Simulation summary

IrPS (space group Pca21) | HSE06 | calculated band gap 2.56 eV
Li(NH3)I (space group Cmc21) | HSE06 | calculated band gap 5.09 eV
fergusonite LuTaO4 (space group C2/c) | HSE06 | calculated band gap 5.75 eV
lead hafnium oxide PbHfO3 (space group R3c) | HSE06 | calculated band gap 4.02 eV [measured: PbHfO3 (perovskite, Pbam): band gap 3.4 eV (optical measurement)]
AlI3 (space group P21/c) | HSE06 | calculated band gap 4.00 eV
CsSbO2 (space group P-4) | HSE06 | calculated band gap 3.77 eV
rubidium silver telluride RbAgTe (space group P4/nmm) | r²SCAN+rVV10 | calculated band gap 1.26 eV
Hg2MoO2F4 (space group C2) | HSE06 | calculated band gap 3.07 eV